{"compound": "NbS", "space_group": "P-6m2, #187", "method": "HSE06", "heat of formation [eV/atom]": -1.1}
{"compound": "RbTlPdF3Br", "space_group": "Pm, #6", "system": "-1% (001) biaxial strain", "method": "r²SCAN", "computed direct band gap [eV]": 1.619}
{"compound": "Ga2B2NAs3", "space_group": "Cm, #8", "method": "r²SCAN", "cell volume per atom [Å3/atom]": 15}
{"compound": "CuPbSb", "space_group": "P213, #198", "method": "r²SCAN", "average DOS within approximately ±0.4 eV of the Fermi level [states/eV per atom]": 0.515, "maximum zone-centre vibrational frequency of the computational cell [cm-1]": 179.3}
{"compound": "YZrNb2Ge2", "space_group": "P4mm, #99", "method": "SCAN", "average DOS within approximately ±0.2 eV of the Fermi level [states/eV per atom]": 0.695}
{"compound": "Ta2WTi", "space_group": "Fm-3m, #225", "system": "fixed Ta2WRu cell", "method": "r²SCAN", "electron-phonon coupling strength λ": 0.992, "electronic mean free path ℓ at 300 K [nm]": 2.664}
{"compound": "BaSr3Ti4O12", "space_group": "P4/mmm", "method": "r²SCAN", "cell volume per atom [Å3/atom]": 12}
{"compound": "Li3TlI4", "space_group": "Cmmm, #65", "method": "r²SCAN", "directionally averaged hole effective mass (harmonic mean) [m₀]": 0.799, "maximum zone-centre vibrational frequency of the computational cell [cm-1]": 236.9}
{"compound": "chalcopyrite CuInTe2", "system": "-1% (110) biaxial strain", "lab value": "unstrained CuInTe2 (I-42d): volume = 29.33 Å³/atom (diffraction)", "method": "PET-OMAD-S (machine-learned potential)", "cell volume per atom [Å3/atom]": 29}
{"compound": "Ba4SnSiTe8", "space_group": "Pm", "method": "r²SCAN", "cell volume per atom [Å3/atom]": 40}
{"compound": "CdHgZn2S4", "space_group": "Cm, #8", "system": "at p = 2 GPa", "method": "SevenNet-0 (machine-learned potential)", "cell volume per atom [Å3/atom]": 23}
{"compound": "CsScSe2", "space_group": "R-3m, #166", "method": "GGA-PBEsol", "bulk elastic modulus [GPa]": 43}
{"compound": "RhAsSe", "space_group": "P213", "system": "+1.5% biaxial strain in the (111) plane, other dimensions held", "method": "HLE17", "computed direct band gap [eV]": 1.166}
{"compound": "NiAs-type BaO", "space_group": "P63/mmc", "system": "+2.4% uniaxial strain along [1-100], other dimensions held", "lab value": "unstrained BaO (Fm-3m): highest zone-centre phonon = 146 cm⁻¹ (infrared TO mode)", "method": "HSE06", "remark": "without LO-TO splitting", "ω_max(Γ) [cm-1]": 427}
{"compound": "Hf2TiCoV4Ge4", "space_group": "Amm2", "system": "at 15 GPa", "method": "PET-OMat-S (machine-learned potential)", "wavenumber of the lowest-lying optical phonon at the Brillouin zone centre (negative if imaginary) [cm-1]": 72.75}
{"compound": "Pd4CuIn3", "space_group": "P4/mmm, #123", "method": "PET-MAD-S 1.6 (machine-learned potential)", "elastic stiffness coefficient c44 [GPa]": 56.52, "Voigt-Reuss-Hill Poisson ratio ν_VRH": 0.402}
{"compound": "LaH2I", "space_group": "R-3m, #166", "system": "under +1.5% shear between [11-20] and [1-100]", "method": "PET-MAD-S 1.6+D3(BJ) (machine-learned potential)", "strain energy per atom [meV atom⁻¹]": 0.508, "τ [GPa]": 0.535}
{"compound": "4H-SnSe2", "space_group": "P63mc, #186", "lab value": "SnSe2 (trigonal, P-3m1): density = 6.01 g/cm³", "method": "r2SCAN+rVV10", "unit-cell parameter a [Å]": 3.825, "length of lattice vector c [Å]": 12.46, "density [g cm⁻³]": 5.821, "mean nearest-neighbour distance [Å]": 2.713}
{"compound": "Sc2AsTe", "space_group": "P63/mmc", "method": "WC", "average DOS within approximately ±0.2 eV of the Fermi level [states/eV per atom]": 0.543}
{"compound": "CsGaSe2", "space_group": "C2/c", "method": "r²SCAN", "mean bond length between the Ga site and its 4 nearest neighbours [Å]": 2.420}
{"compound": "Föppl-structure LiO", "system": "+2% (11-20) biaxial strain", "lab value": "unstrained LiO (P63/mmc): optical gap = 3.0 eV (powder, 295 K, UV/Vis diffuse reflectance)", "method": "r²SCAN", "computed direct band gap [eV]": 2.714}
{"compound": "Mn2CoSn", "space_group": "F-43m, #216", "method": "SCAN", "average DOS within approximately ±0.2 eV of the Fermi level [states/eV per atom]": 0.272, "mean magnitude of the group velocity on the Fermi surface [10⁵ m/s]": 6.521, "DOS spin polarization near EF [%]": 25.44, "maximum local spin moment [μB]": 3.819}
{"compound": "Ba2MgS2I2", "space_group": "I4/mmm, #139", "method": "BLYP+D3(BJ)", "bulk elastic modulus [GPa]": 37}
{"compound": "MnAgZnIn", "space_group": "P4mm, #99", "method": "HSE06", "remark": "doubtful: it relaxed to a cell whose proportions differ from the given one's by over 8%", "cell volume per atom [Å3/atom]": 18}
{"compound": "CdMg3S3Se", "space_group": "Pmm2", "method": "GGA-PBEsol", "directionally averaged hole effective mass (harmonic mean) [m₀]": 0.554, "G_VRH [GPa]": 17.05, "Hill Young's modulus EH [GPa]": 46.46, "Voigt-Reuss-Hill Poisson ratio ν_VRH": 0.362, "speed of sound (longitudinal, polycrystalline) [km s⁻¹]": 5.026}
{"compound": "Ba2TaO4", "space_group": "I4/mmm", "system": "at 2 GPa", "method": "GGA-PBEsol", "remark": "without LO-TO splitting", "ω_max(Γ) [cm-1]": 576}
{"compound": "Ba3Sb2O8", "space_group": "R-3m, #166", "system": "+1.2% (0001) biaxial strain", "method": "r2SCAN+rVV10", "cell volume per atom [Å3/atom]": 18}
{"compound": "Sc4Ag4Al3Ga", "space_group": "Imm2, #44", "method": "HSE06", "remark": "doubtful: the cell and its end members may not have kept one structure", "formation energy referenced to the P-6m2 phases of ScAgGa and ScAgAl [meV atom⁻¹]": -1.227}
{"compound": "In5P4Sb", "space_group": "I-4, #82", "method": "r²SCAN", "cell volume per atom [Å3/atom]": 27}
{"compound": "BaMoSbO6", "space_group": "P312, #149", "method": "SevenNet-l3i5 (machine-learned potential)", "cell volume per atom [Å3/atom]": 16}
{"compound": "Ta2TiNi6Al3", "space_group": "Immm", "method": "MACE-MPA-0 (machine-learned potential)", "heat of formation [eV/atom]": -0.5}
{"compound": "Al5AsSb4", "space_group": "R3m, #160", "system": "at p = 3 GPa", "method": "HSEsol", "wavenumber of the lowest-lying optical phonon at the Brillouin zone centre (negative if imaginary) [cm-1]": 39.02}